CaBe2Ge2-type NdNi2As2: calculated and measured properties

Lattice constant c
- experiment: 9.86 Å (diffraction)
- calculated, DFT (PBE): 9.464 Å

Lattice constant a
- experiment: 4.047 Å (diffraction)
- calculated, DFT (PBE): 4.211 Å

Volume
- experiment: 16.15 Å³/atom (diffraction)
- calculated, DFT (LDA): 15.69 Å³/atom
- calculated, DFT (PBE): 16.78 Å³/atom
- calculated, DFT (r2SCAN): 16.5 Å³/atom
- calculated, DFT (PBEsol): 16.12 Å³/atom